Computed values

| Compound | Symmetry | System | experimental value | Theory | Remark | Volume [Å³ per atom] |
|---|---|---|---|---|---|---|
| ordered Mg0.5Cd0.5S0.75Te0.25 | Cmmm | - | - | r2SCAN meta-GGA | - | 21 |
| PW | P-6m2 | - | PW (Pnma): volume 14.39 Å³/atom (diffraction) | PET-OMAD-S (machine-learned potential) | - | 14 |
| Br2Rb | C2/m | - | - | HSE06 hybrid DFT | - | 43 |
| Al2Mo2RhRu3 | Amm2 | - | - | HSE06 hybrid DFT | - | 14 |
| BiTl4 | P-3m1 | - | - | HSE06 hybrid DFT | - | 31 |
| LuMoO4Br | P-1 | -0.8% uniaxial strain along [001] | - | r2SCAN meta-GGA | - | 17 |
| ordered CdS0.5Se0.5 | P-4m2 | - | - | DFT (PBEsol) | - | 26 |
| AlGaMg | I4mm | - | - | r2SCAN meta-GGA | - | 18 |
| MgS2 | Pa-3 | biaxially strained by -2% in the (001) plane | - | r2SCAN meta-GGA | - | 18 |
| HfCoNiSi3 | R3m | at 4 GPa | - | r2SCAN meta-GGA | - | 14 |
| NaLiZnSe2 | P3m1 | - | - | MACE-MPA-0 (machine-learned potential) | - | 22 |
| Ru3Zn | P-6m2 | biaxially strained by +1% in the (10-10) plane | - | HISS | - | 13 |
| GeMg4Se5 | I4/m | biaxially strained by +0.5% in the (001) plane | - | TPSS | - | 21 |
| Pb4S3Se2Sn | I4mm | - | - | r2SCAN meta-GGA | - | 28 |
| ordered Mg0.5Cd0.25Zn0.25O | R-3m | ε_[0001] = +2%, uniaxial | - | DFT (PBEsol) | - | 10 |
| Ba3Ga2Pd3SiZn3 | Cm | - | - | optPBE-vdW | - | 25 |
| Cd3MoN4 | Pmn21 | - | - | HISS | - | 15 |
| Rb2Cs2Zn4As3P | Cm | - | - | r2SCAN meta-GGA | - | 29 |
| L12 Au3Cu | - | - | volume 15.76 Å³/atom (diffraction) | DFT (PBEsol) | - | 16 |
| In2N4SnZn | Pm | - | - | HISS | - | 14 |
| CdS | R3m | +2.25% biaxial strain in the (0001) plane | unstrained CdS (F-43m): volume 24.81 Å³/atom (diffraction) | r2SCAN meta-GGA | - | 26 |
| AsCuGeS | R3m | - | - | r2SCAN meta-GGA | - | 20 |
| Mn5Ga | Cmmm | - | - | MACE-MPA-0 (machine-learned potential) | doubtful: it relaxed to a cell whose proportions differ from the given one's by over 8% | 12 |
| HfZr3Ir4As4 | P-43m | - | - | r2SCAN0 | - | 19 |